Simulation summary

DFT (r2SCAN) gives Li2KCs2I5 (C2/m, no. 12) a heat of formation of -1.61 eV/atom.

r2SCAN+U gives Fe2MoO4 (molybdenum ferrite) (C2/m, no. 12) a stabilization energy of the most stable spin configuration found, collinear or not, relative to the trial's own configuration of 1.1 meV per magnetic atom, a frozen-geometry noncollinear (NCL) energy gain of 0.8 meV per magnetic atom, an angle between moments on the nearest non-collinearly aligned neighbours of 145 °, a noncollinear (NCL) energy gain ΔE vs. the lowest collinear (CL) state of 1.1 meV per magnetic atom, an EFM − E_min (minimum over collinear and non-collinear orders) of 206 meV per magnetic atom and a net magnetization μ₀M with unconstrained spin directions of 0.05 T.

DFT (r2SCAN) gives Ta3N2 (P321) a calculated band-gap energy of 0.00 eV.

DFT (r2SCAN) gives Ti4B2N (P21/m, no. 11) a bulk modulus of 191 GPa.

DFT-PBEsol predicts that SnNbCo2 (I4/mmm, no. 139) (remark: the magnetic order is undecided) has a maximum local magnetic moment of 0.74 μ_B, a magnetic polarization J of 0.00 T, a Fermi-level spin polarization magnitude of 0.00 % and an energetic preference for ferromagnetism over the lowest-lying alternative ordering of -3 meV per magnetic atom. In the lab, SnNbCo2 (phase not stated) shows a saturation moment per atom of 0.13 μB (at 4.2 or 5 K).

DFT (r2SCAN) gives Ni3Mo4Si5 (Amm2, no. 38) a net spin moment of 0.00 μ_B/atom.

DFT (r2SCAN) gives TcMg6O8 (Fm-3m, no. 225) a heat of formation of -2.69 eV/atom.

r2SCAN+U predicts that TiZrAu2O5 (P-1, no. 2) has a volume per atom of 14.6 A^3/atom.

hybrid DFT (HSE06) gives BiCrO3 (bismuth chromite) (R3c, no. 161) a calculated Eg (direct) of 3.70 eV.

DFT (r2SCAN) predicts that Zr3InN5 (P63/mmc, no. 194) has a heat of formation of -1.16 eV/atom.

r2SCAN+rVV10 predicts that Bi3GdO6 (I-42m, no. 121) has a calculated band-gap energy of 2.72 eV.

r2SCAN+U predicts that Mo2O5 (P-1) (remark: not an altermagnet) has a spin polarisation of the current along its most favourable direction of 0.00 %, a maximum altermagnetic spin splitting of 0.00 eV and an average AM spin splitting of 0.000 eV.

DFT (r2SCAN) predicts that Ba5CuC2O2 (C2/m) (remark: the magnetic order is undecided) has a maximum local magnetic moment of 0.18 μ_B, a magnetic polarization J of 0.00 T, a Fermi-level spin polarization magnitude of 0.00 % and an energetic preference for ferromagnetism over the lowest-lying alternative ordering of -4 meV per magnetic atom.

DFT (r2SCAN) predicts that Ir6Hf2B (Fm-3m, no. 225) has a mass density of 19.39 g/cm³, an energy relative to competing phases of -133 meV atom⁻¹, a crystal binding energy relative to isolated atoms of 7.77 eV/atom and a total density of states (TDOS) at EF of 0.34 per eV per atom.

r2SCAN+rVV10 predicts that InSb (indium monoantimonide) (Pa-3, no. 205) has a volume per atom of 31.5 A^3/atom. As measured, InSb (F-43m) has a volume of 33.85 Å³/atom (diffraction).

DFT (r2SCAN) predicts that Sc6Ge (C2/m, no. 12) has a volume per atom of 23.4 A^3/atom.

DFT (r2SCAN) predicts that Fe3Mo4Si5 (Amm2, no. 38) (no spin) has a mass density of 7.83 g/cm³, a crystal binding energy relative to isolated atoms of 5.27 eV/atom and a total density of states (TDOS) at EF of 0.433 per eV per atom.

r2SCAN+rVV10 predicts that InZn2AgTe4 (I-4, no. 82) has a mass density of 5.86 g/cm³, an energy relative to competing phases of 7 meV atom⁻¹ and a crystal binding energy relative to isolated atoms of 2.82 eV/atom.

AFQMC on cohesion (against r2SCAN) gives BaHg2As2O8 (P-1, no. 2) a cohesive energy correction ΔE_coh from AFQMC of 0.03 eV/atom.

r2SCAN+rVV10 predicts that SnSc2O4 (C2/c, no. 15) has a mass density of 4.53 g/cm³, an energy relative to competing phases of 63 meV atom⁻¹ and a crystal binding energy relative to isolated atoms of 6.48 eV/atom.

DFT (r2SCAN) predicts that GaSc2Fe4MnY8O24 (P21/c, no. 14) has a calculated band-gap energy of 0.43 eV.

DFT (r2SCAN) gives BaPt3O4 (Pm-3n) a net spin moment of 0.00 μ_B/atom.

DFT (r2SCAN) gives InY3N4 (Pm-3m, no. 221) a net spin moment of 0.00 μ_B/atom.

DFT (r2SCAN) predicts that InTbSiO5 (P21/c, no. 14) has a heat of formation of -2.97 eV/atom.